formula, space group, case, observed, functional, remark, result
AlTaO4, #109, "(110) facet, 9.2 Å thick film", -, GGA-PBE, -, mean nearest-neighbour (NN) spacing 1.881 Å; slab thickness between the outermost nuclei 8.882 Å; shortest interatomic distance 1.857 Å
Co23B6, Fm-3m, -, a = 10.462 Å (diffraction), GGA-PBEsol, -, unit-cell parameter a 10.27 Å
Ca2ZnCdO4, #111, -, -, vdW-DF2, doubtful, hole effective mass (harmonic mean over directions) 2.598 m0
La5Sb3, #193, "arsenic at the antimony position, 1 out of 12", -, r²SCAN, -, density of electronic states g(E) within roughly 0.4 eV on either side of the Fermi level 0.930 states/eV per atom